Calculated properties

Within PET-OMat-S (machine-learned potential), LiHSe [Cc] (+1.6% uniaxial strain along [001]) is found to have a cell volume per atom of 18.7 Å³ per atom.
Within AM05, Ag3In [I4/mmm] is found to have a cell volume per atom of 17.8 Å³ per atom. In experiments on Ag3In (Pm-3m), the volume is 17.79 Å³/atom (diffraction).
Within DFT (r2SCAN), Sc5YN6 [P2/m] is found to have a cell volume per atom of 11.9 Å³ per atom.
NaAg2AlCl6 [R3] was studied in hybrid DFT (HSE06), where its cell volume per atom equals 23.0 Å³ per atom.